Task: estimate the PBEsol+D3 result for BaCaH$_2$N$_2$ in I4$_1$md (remark: doubtful).
Answer: hole eff. mass (directional harmonic avg.) 0.802 m₀

Q: What does r2SCAN meta-GGA give for VFe2Ni in R-3m (on the lattice of MnFe2Ni) (remark: doubtful)?
A: The net magnetization is 1.42 μB/atom.

Q: What does r2SCAN meta-GGA give for ZnAu$_3$ in Pm$\bar{3}$m?
A: The N(E) within ~0.2 eV of E$_F$ is 0.299 states/eV per atom and the avg. Fermi velocity v$_F$ is 11.40 10⁵ m/s.

As measured, CuInSe2 (I-42d) has a bulk modulus of 75 GPa.
Q: What does PET-OMAD-S (machine-learned potential) give for CuInSe2 in P-4m2?
A: The incompressibility is 60 GPa.

Q: What does GGA-PBEsol give for Sc$_2$B in R$\bar{3}$m (on the lattice of Y2B)?
A: The lowest zone-center optical phonon frequency (negative if imaginary) is 190.5 1/cm.

Q: What does GGA-PBEsol give for Cd$_2$Si$_2$P$_3$As in C2?
A: The conduction-band effective mass is 0.33 m₀.

Q: What does GGA-PBEsol give for FePtNi in I4mm?
A: The atomic volume is 12.4 Å3/atom.

Task: estimate the PET-OMat-S (machine-learned potential) result for Sc$_2$HfN in Immm (-1.2% biaxial strain in the (001) plane).
Answer: lowest zone-center optical phonon frequency (negative if imaginary) 157.1 1/cm

Task: estimate the HISS result for Ru$_5$Ge in P2/m (+1% uniaxial strain along [010]).
Answer: N(E) within ~0.2 eV of E$_F$ 0.657 states/eV per atom, strain energy per atom 1.015 meV atom⁻¹ and uniaxial stress (+ tensile, − compressive) 2.663 GPa

Q: What does rev-vdW-DF2 give for Cd3SeTe2 in Pmm2?
A: The ΔE$_f$ is -0.52 eV atom⁻¹.

When NiGe (Pnma) is measured, the volume is 13.40 Å³/atom (diffraction).
Q: What does SOGGA11 give for MnP-type NiGe?
A: The atomic volume is 14.4 Å3/atom.

Task: estimate the PET-MAD-S 1.6 (machine-learned potential) result for In$_2$AlGaTe$_6$ in P1.
Answer: lowest zone-center optical phonon frequency (negative if imaginary) 34.97 1/cm

Q: What does r2SCAN+rVV10 give for Hf4Al3 in P6/mmm?
A: The ΔE$_f$ is -0.45 eV atom⁻¹.

Task: estimate the GGA-PBEsol result for Hf$_2$Ti$_2$As in P$\bar{3}$m1 (remark: without LO-TO splitting).
Answer: highest-frequency Γ mode without LO–TO splitting 261 1/cm

Task: estimate the GGA-PBEsol result for Rb3Sc3Te4Se2 in C2/m.
Answer: ε$_s$ 16.2

Q: What does PET-MAD-S 1.6 (machine-learned potential) give for LaAl$_2$Si$_2$ in P$\bar{3}$m1 (+1% biaxial strain in the (0001) plane) (remark: without LO-TO splitting)?
A: The highest-frequency Γ mode without LO–TO splitting is 353 1/cm.